Simulation summary

According to PET-OMat-S+D3(BJ) (machine-learned potential), Ca4BiTe2Br [Cccm] has a transverse speed of sound in a polycrystal of 2.227 km/s and an elastic Debye temperature of 234.0 K.

At the MS-PBEl level, HfMo2C2 [R-3m] (remark: doubtful: it includes the strain energy of another functional's geometry) shows a formation energy of -0.37 eV/atom.

At the PET-OMat-S+D3(BJ) (machine-learned potential) level, MgMn₄SeTe₄ [R3m] shows a bulk modulus of 35 GPa.

According to SCAN, In₃PAsSb [P3m1] has a theoretical band gap of 0.00 eV.

At the GW (G₀W₀@r²SCAN) level, Al5AsSb4 [I-4] shows a theoretical band gap of 1.95 eV.

According to PET-OMat-S (machine-learned potential), AgCu₈ [P-31m] has a lowest optical phonon at the zone centre (negative if imaginary) of 80.39 cm⁻¹.

At the BLYP level, In₆GaBi [P4/mmm] shows a formation energy of 0.02 eV/atom.

At the LDA level, Al₅BNP₃As₂ [Pm] (remark: doubtful: it includes the strain energy of another functional's geometry) shows a formation energy of -0.44 eV/atom.

According to r²SCAN+D3(BJ), C2F6S [P21/m] (remark: doubtful: it includes the strain energy of another functional's geometry) has a formation energy of -1.13 eV/atom.

At the r²SCAN level, Zr₈NiPdGa₂ [P422] shows a bulk modulus of 118 GPa.

At the TASK level, Cd₃MnS₃Se [Amm2] ((001) plane strained biaxially by +2%, remaining dimensions unchanged) shows a net magnetic moment of 0.62 μB/atom.

According to TPSS, CaRhAs [P4₂/mmc] (remark: doubtful) has a reflectance at 589 nm of 51.87 %, a refractive index at 589 nm of 1.084, an extinction coefficient at 589 nm of 2.160 and a refractive index at 193 nm of 1.576.

At the r²SCAN level, RuGa₂Al₆ [P-62m] shows a formation energy of -0.21 eV/atom.

At the PBEsol level, PuCoC₂ [Amm2] shows a longest distance from Pu to its first shell of neighbours of 2.936 Å.

According to ωB97X, BaAg₂SnSe₃Te [P1] (-3% biaxial strain parallel to (001)) has a theoretical band gap of 5.01 eV.

According to r²SCAN+D3(BJ), carbon disulphide (CS₂) [Pnma] (P = 1.5 GPa) has a lowest optical phonon at the zone centre (negative if imaginary) of 31.56 cm⁻¹.

At the HSE06 level, CsLaCdTe₃ [Cmcm] (uniaxially strained by +1.5% along [100]) shows a theoretical smallest direct gap of 2.513 eV, an energy relative to the unstrained cell of 1.025 meV/atom and a uniaxial stress, positive in tension of 0.559 GPa.

At the SevenNet-l3i5 (machine-learned potential) level, Mg₂Ir₃Ga [R-3m] (remark: without LO-TO splitting) shows a highest zone-center phonon frequency of 294 cm-1.

At the HSE06 level, Ca2BiI [R-3m] (on the lattice of Sr2BiI) shows a theoretical smallest direct gap of 1.675 eV and a hole mass (harmonic mean over directions) of 0.406 m_e.

According to r²SCAN+SOC, Ti₂GaC [R3m] has a formation energy of -0.85 eV/atom.

At the r²SCAN+D3(BJ) level, C₈H₆Te₂ [P2₁/c] (P = 1 GPa) shows a volume of 12.5 Å³/atom.

According to LDA, Hf₃S₄SeTe [P3m1] (-0.8% biaxial strain parallel to (0001)) has a density of states within about 0.2 eV of the Fermi level of 0.203 states/eV per atom.

According to PBEsol, ordered ScSe₀.₂S₀.₈ [Immm] has a volume of 17.6 Å³/atom.

At the HSE06 level, IrCoNi₂Al₄ [I4mm] shows a volume of 12.1 Å³/atom.

According to PET-OMat-S (machine-learned potential), FePt₅ [Cmmm] has a formation energy of -0.16 eV/atom.

At the PBEsol level, Au₅Ag₄Bi [P3m1] shows a formation energy of 0.15 eV/atom.

According to r²SCAN+D3(BJ), C₇H₈N₄Te [P2₁] (remark: doubtful) has a mean electron effective mass of 4.59 m_e.

According to PBEsol+SOC, FeCo₃B₄ [Pm] (uniaxially strained by -2.25% along [010]) has a density of states within about 0.2 eV of the Fermi level of 0.547 states/eV per atom, a largest spin moment on one atom of 0.896 μB and a largest orbital moment on one atom, in size of 0.007 μB.

According to r²SCAN+D3(BJ), SnTiBr6 [C2/m] has a volume of 30.7 Å³/atom.

According to HSE06, CuCNTe [P63mc] has a theoretical band gap of 2.42 eV.

According to LDA, SbGaNAs [Pmm2] (remark: doubtful) has a density of states within about 0.4 eV of the Fermi level of 0.314 states/eV per atom.

At the rev-vdW-DF2 level, arsenic selenide (As₂Se₃) [C2/m] shows a volume of 24.0 Å³/atom. In experiments on As2Se3 (C2/m), the volume is 23.13 Å³/atom (diffraction).